DFT results

r²SCAN predicts that Ca₅Ag₃ in P6₃/mcm, No. 193 has an electric field gradient (EFG) V_zz at silver nuclei of 2.63 ×10²¹ V/m² and an Ag-site field-gradient asymmetry parameter of 0.39.
r²SCAN predicts that LaSb₂O₆ in P-31m, No. 162 has a La 5d PDOS at E_F (states/eV/La atom) of 0.20, a La 4f PDOS at E_F (states/eV/La atom) of 0.092, a Sb 5s PDOS at E_F (states/eV/Sb atom) of 0.42, a Sb 5p PDOS at E_F (states/eV/Sb atom) of 0.008 and an O 2p PDOS at E_F (states/eV/O atom) of 0.14.
r²SCAN predicts that Rb₃GdF₆ in C2/m, No. 12 has a magnetic moment per atom of 0.70 Bohr magnetons per atom.
r²SCAN predicts that Nb₂V₄C₃P₃ in C2/c, No. 15 has a mean Nb Bader volume of 11.5 Å³, a mean V Bader volume of 8.6 Å³, a mean C Bader volume of 11.3 Å³ and a mean P Bader volume of 17.4 Å³.
r²SCAN predicts that SrPd₂Al in R-3m, No. 166 has a magnitude of C_Q(Pd) of 107 MHz, a max. NQR freq. (Pd) of 32.0 MHz, an electric field gradient (EFG) V_zz at aluminum nuclei of 3.33 ×10²¹ V/m², an Al-site field-gradient asymmetry parameter of 0.00, a magnitude of C_Q(Al) of 11.8 MHz and a max. NQR freq. (Al) of 3.54 MHz.
r²SCAN gives La₄Mg in I4/m, No. 87 a density of states at the Fermi level of 1.23 per eV per atom.
r²SCAN+rVV10 gives RhS₂O₆F₂ in P-1, No. 2 an average Rh Bader charge of 1.27 e, an average S Bader charge of 4.07 e, an average O Bader charge of -1.33 e and an average F Bader charge of -0.72 e.
r²SCAN predicts that CaAgTl in P-6m2 has a NN Ag–Tl separation of 2.84 angstrom and a NN Ca–Tl separation of 3.36 angstrom.
r²SCAN gives Ca₂Au₃Si in Pmm2, No. 25 an electric field gradient (EFG) V_zz at silicon nuclei of 5.10 ×10²¹ V/m² and a Si-site field-gradient asymmetry parameter of 0.29.
r²SCAN gives Ba₂PtGa in P2₁/m, No. 11 a ΔE_f of -0.69 eV atom⁻¹.
r²SCAN predicts that ScGe in Cmcm has an average Sc Bader charge of 1.45 e and an average Ge Bader charge of -1.45 e.
r²SCAN+rVV10 predicts that Ca₅Ag₂Bi₅ in C2/m, No. 12 has a ΔE_f of -0.74 eV atom⁻¹.
r²SCAN predicts that Li2CeAgBi2 in P-3m1 has a NN Li–Bi separation of 2.86 angstrom, a NN Li–Ag separation of 2.91 angstrom and a NN Ce–Bi separation of 3.30 angstrom.
r²SCAN predicts that Pd₈Bi₄Se in Pmm2, No. 25 has an occupation n_4p per Se atom of 4.4 and a centroid of the occupied Se 4p PDOS (E_F = 0) of -4.10 eV.
r²SCAN gives Na₄Ag₂SbP in Amm2, No. 38 an electric field gradient (EFG) V_zz at phosphorus nuclei of -2.09 ×10²¹ V/m² and a P-site field-gradient asymmetry parameter of 0.07.
r²SCAN + SOC predicts that Cs₂AgI₃ in Pnma, No. 62 has a valence-band spin-splitting energy of 0.00 meV, a valence-band spin-splitting coefficient α of 0.00 eV Å, a CB spin splitting of 0.00 meV and a conduction-band spin-splitting coefficient α of 0.00 eV Å.
r²SCAN predicts that LaZn₂Ge₂ in P4/nmm, No. 129 has an interband imaginary permittivity ε″ at 3 eV of 19 and an interband imaginary permittivity ε″ at 5 eV of 6.8.
r²SCAN gives ZnSi₂₃ in Pm-3n, No. 223 a conduction-band density-of-states effective mass of 2.1 m_e, a CB effective density of states at 300 K of 7.6e+19 cm^-3, an energy separation to the next conduction band of 0.00 eV, a m_h of 0.62 m_e, a hole DOS effective mass of 1.2 m_e and a valence-band effective DOS at 300 K of 3.4e+19 cm^-3.
r²SCAN+rVV10 gives CaAgSnTe3 in P21/m a ΔE_f of -0.67 eV atom⁻¹.
r²SCAN+rVV10 shifted to the HSE06 gap predicts that C₃₀H₄₀S₂ in P-1, No. 2 has a static index of refraction (electronic only) of 1.81, a high-frequency relative permittivity of 3.28, a refractive index at a wavelength of 589 nm of 1.88, a birefringence in the long-wavelength limit of 0.375, a birefringence value (Δn) at λ = 589 nm of 0.476 and an Abbe no. of 14.
r²SCAN gives LaZn3As3 in Ama2 a volume of 22.4 Å3/atom. Experiment gives LaZn3As3 (Pnma) a volume of 21.41 Å³/atom (296 K, diffraction).
r²SCAN gives La7VO7Se5 in Cmcm an average La Bader charge of 2.03 e, an average V Bader charge of 1.63 e, an average O Bader charge of -1.35 e and an average Se Bader charge of -1.29 e.
r²SCAN predicts that TiNb₂Bi in Cmcm, No. 63 has a ΔE_f of -0.12 eV atom⁻¹.
r²SCAN gives BaIn₆Sn in P4/mmm, No. 123 an average Ba Bader charge of 1.30 e, an average In Bader charge of -0.15 e and an average Sn Bader charge of -0.40 e.